Simulation summary

We ran r2SCAN meta-GGA on CsSb(PO4)2 in P-3 and found that its theoretical min. direct gap (incl. SOC) is 4.21 eV.

We ran r²SCAN+rVV10 on CaAu2SiTe4 in I222, #23 and found that its theoretical min. direct gap (incl. SOC) is 0.71 eV.

When SrTaAsO6 in P312, #149 is calculated with r2SCAN meta-GGA, the theoretical min. direct gap (incl. SOC) is 3.28 eV.

When the yttrium bismuth oxide Y3Bi5O12 in I-43m, #217 is calculated with r2SCAN meta-GGA, the theoretical min. direct gap (incl. SOC) is 3.12 eV.

When stannous oxide in Pmn21, #31 is calculated with r²SCAN+rVV10, the theoretical min. direct gap (incl. SOC) is 2.27 eV. As measured, SnO (P4/nmm) has a smallest direct gap of 2.27 eV.

When Cu2CdGeTe2S2 in C2 is calculated with r2SCAN meta-GGA, the theoretical min. direct gap (incl. SOC) is 0.36 eV.

When 2H-tungsten disulphide in P63/mmc, #194 is calculated with r²SCAN+rVV10, the theoretical min. direct gap (incl. SOC) is 1.68 eV. In experiments on it, the smallest direct gap is 1.97 eV (roughly, as the A exciton's energy, at an unstated temperature, by spectroscopic ellipsometry, on exfoliated multilayer flakes).

When ZrTeO5 in C2/c, #15 is calculated with r2SCAN meta-GGA, the theoretical min. direct gap (incl. SOC) is 3.00 eV.

We ran r²SCAN+rVV10 on the barium magnesium bismuth arsenide Ba2MgBiAs in Cmc21, #36 and found that its theoretical min. direct gap (incl. SOC) is 0.44 eV.

We ran r²SCAN+rVV10 on Ca4P2Te in I-42d, #122 and found that its theoretical min. direct gap (incl. SOC) is 1.94 eV.

When the mercury palladium fluoride Hg2PdF8 in C2/m, #12 is calculated with r2SCAN meta-GGA, the theoretical min. direct gap (incl. SOC) is 1.99 eV.

We ran r2SCAN meta-GGA on Mg2InSbO6 in R3, #146 and found that its theoretical min. direct gap (incl. SOC) is 3.19 eV.

We ran r2SCAN meta-GGA on CaHfSi2O7 in C2, #5 and found that its theoretical min. direct gap (incl. SOC) is 5.80 eV.

When sodium tetrafluoroaurate(III) in I4/mcm, #140 is calculated with r2SCAN meta-GGA, the theoretical min. direct gap (incl. SOC) is 2.55 eV.

When hafnium(IV) chloride in P2/c, #13 is calculated with r²SCAN+rVV10, the theoretical min. direct gap (incl. SOC) is 4.32 eV.

When zirconium tungstomolybdate in P3m1, #156 is calculated with r²SCAN+rVV10, the theoretical min. direct gap (incl. SOC) is 3.69 eV.

We ran r2SCAN meta-GGA on Cu2ZnSiTeSe3 in Cm, #8 and found that its theoretical min. direct gap (incl. SOC) is 0.63 eV.

We ran r2SCAN meta-GGA on LuWO4Cl in P-1 and found that its theoretical min. direct gap (incl. SOC) is 4.08 eV.

When TlBa2SbO6 in Fm-3m, #225 is calculated with r2SCAN meta-GGA, the theoretical min. direct gap (incl. SOC) is 0.23 eV.

When SbSeS5 in P1, #1 is calculated with r²SCAN+rVV10, the theoretical min. direct gap (incl. SOC) is 1.78 eV.

We ran r2SCAN meta-GGA on the barium zirconium tin oxide Ba3ZrSn2O9 in P-3m1, #164 and found that its theoretical min. direct gap (incl. SOC) is 3.77 eV.

When Ge4Te3S in P2/c, #13 is calculated with r²SCAN+rVV10, the theoretical min. direct gap (incl. SOC) is 0.46 eV.

When the tungsten molybdenum selenide W3MoSe8 in P-6m2, #187 is calculated with r²SCAN+rVV10, the theoretical min. direct gap (incl. SOC) is 1.12 eV.

We ran r²SCAN+rVV10 on HgCd3S4 in Pmn21 and found that its theoretical min. direct gap (incl. SOC) is 1.12 eV.

When lead zirconium oxide in Cm, #8 is calculated with r2SCAN meta-GGA, the theoretical min. direct gap (incl. SOC) is 2.82 eV.

We ran r²SCAN+rVV10 on the mercury cadmium sulfide Hg2CdS3 in Cmc21, #36 and found that its theoretical min. direct gap (incl. SOC) is 0.37 eV.

When Hg2Cd3SeS4 in I-4m2, #119 is calculated with r²SCAN+rVV10, the theoretical min. direct gap (incl. SOC) is 0.45 eV.

When Li2PbGeS4 in I-42m, #121 is calculated with r2SCAN meta-GGA, the theoretical min. direct gap (incl. SOC) is 1.82 eV.

We ran r²SCAN+rVV10 on Ag3Hg2In3Te8 in P-4 and found that its theoretical min. direct gap (incl. SOC) is 0.07 eV.

We ran r2SCAN meta-GGA on magnesium tungsten oxide in P2/c, #13 and found that its theoretical min. direct gap (incl. SOC) is 3.66 eV. Experimentally, MgWO4 (P2/c) has a band gap of 4.06 eV (wolframite, direct, optical absorption).

We ran r²SCAN+rVV10 on the hafnium tin oxide HfSnO3 in R-3, #148 and found that its theoretical min. direct gap (incl. SOC) is 3.40 eV.

We ran r2SCAN meta-GGA on the barium tantalum oxide BaTa4O11 in R32, #155 and found that its theoretical min. direct gap (incl. SOC) is 3.88 eV.